Simulation summary

ThSi2-type YSi2 (I41/amd)
functional: r2SCAN meta-GGA
cell volume per atom: 19.2 A^3/atom
lab value: YSi2 (P6/mmm): volume = 17.71 Å³/atom (diffraction)